Simulation summary

- SiO2, (0001) film, about 13 Å thick: DFT (LDA) ionization potential 8.70 eV
- ZnTe, (10$\bar{1}$0) thin film, about 11 Å thick, with Se for the outermost Te: PBE+D3 ionization potential 5.39 eV
- SnGeSeTe(11$\bar{2}$0) (space group R3m), 6.3 Å film: DFT-PBE ionization potential 4.71 eV
- zincblende ZnSe(110), 6.0 Å film: PBEsol+D3(BJ) ionization potential 5.74 eV; vs lab value: ionisation energy 6.82 eV ((110) face)
- HfZrS4 (space group P2/m), sheet, 1 layer: DFT-r2SCAN ionization potential 6.70 eV
- ordered Mg$_{0.5}$Zn$_{0.5}$O(11$\bar{2}$0) (space group P3m1), 8.2 Å film: DFT-PBE ionization potential 5.63 eV
- alpha-GeSe (space group Pnma), sheet, 2 layers: HSE06@PBE ionization potential 4.87 eV; vs lab value: GeSe (orthorhombic (GeS-type, Pnma)): ionisation energy 5.47 eV (photoemission)
- Ga6TeS2Se3, sheet: PBEsol+D3 (remark: doubtful) ionization potential 5.70 eV
- AlGa$_5$Se$_3$S$_3$, atomically thin sheet: PBE+D3 (remark: doubtful) ionization potential 5.54 eV
- ZnS(11$\bar{2}$0) (space group R3m), 9.6 Å film: DFT-PBE ionization potential 6.13 eV; vs lab value: ZnS (phase not stated): ionisation energy 7.5 eV
- Cd$_3$Se$_2$Te(11$\bar{2}$0) (space group P3m1), 9.0 Å film: HSE06@PBE ionization potential 6.05 eV
- ordered chalcopyrite ZnSnP$_2$(110), 6.0 Å film: DFT-PBEsol ionization potential 5.18 eV; vs lab value: ZnSnP2 (I-42d): ionisation energy 5.2 eV
- Bi2Te3, sheet: DFT-PBEsol ionization potential 5.47 eV
- ordered CdS$_{0.2}$Se$_{0.8}$(11$\bar{2}$0) (space group R3m), 6.5 Å film: RPBE ionization potential 5.62 eV
- Al6TeS2Se3, sheet: HSE06+D3(BJ) (remark: doubtful) ionization potential 6.35 eV
- vacancy-ordered double perovskite Cs$_2$TiCl$_6$(111), 17.6 Å film: DFT-PBEsol ionization potential 6.59 eV